Calculated properties

In3Te4 (space group R-3m), +0.5% biaxial strain in the (0001) plane; HISS; density of states within about 0.2 eV of the Fermi level: 0.192 states/eV per atom
O1 Zn1 (space group P3m1, trigonal); Tersoff (force field) (remark: without LO-TO splitting); top optical phonon: 662 cm-1; vs measured: O1 Zn1 (P63mc): highest zone-centre phonon 552 cm⁻¹ (the silent B1 mode, at 10 K, by inelastic neutron scattering, on a single crystal)
Be1 Hg3 S4 (space group P-43m, cubic); SOGGA; volume: 22 Å³/atom
C6 Si3 Ta2 Zr1 (space group P3m1, trigonal); MACE-MPA-0 (machine-learned potential); lowest optical phonon at the zone centre (negative if imaginary): 32.88 cm⁻¹
Ca1 Ge1 K2 S4 Sn1 (space group Cm, monoclinic); GGA-PBEsol; energy of formation: -1.1 eV/atom
Mo3 Ni2 (space group C2/m, monoclinic), in the unit cell of Fe3Ni2; OFR2; density of states within about 0.2 eV of the Fermi level: 0.401 states/eV per atom
In4 S3 Se1 (space group Cm, monoclinic), biaxial ε∥ = -0.5%, (100) plane; HSE06+D3(BJ); theoretical band gap: 1.6 eV
In4 Lu1 S8 Sc1 (space group C2/m, monoclinic), biaxial ε∥ = -3%, (010) plane; PET-OMAD-S (machine-learned potential) (remark: without LO-TO splitting); top optical phonon: 300 cm-1
Cd4 Hg1 S4 Te1 (space group Imm2, orthorhombic); PET-OMat-S (machine-learned potential); shear modulus (Hill average): 15.50 GPa; Young's modulus (Hill average): 41.97 GPa; Poisson's ratio (Hill average): 0.354; longitudinal speed of sound in a polycrystal: 3.585 km/s; transverse speed of sound in a polycrystal: 1.704 km/s; elastic Debye temperature: 187.5 K
Cu1 Ga1 Y2 (space group P4/mmm, tetragonal); AM05 (remark: doubtful: it includes the strain energy of another functional's geometry); energy of formation: -0.4 eV/atom
Sr4Cd (space group Pm-3m); GGA-PBEsol; energy of formation: 0.0 eV/atom
SrTiO3 (space group R-3), +3% biaxial strain in the (10-10) plane; PET-OMAD-S+D3(BJ) (machine-learned potential); energy relative to the unstrained cell: 13.90 meV/atom; mean in-plane stress, positive in tension: 5.726 GPa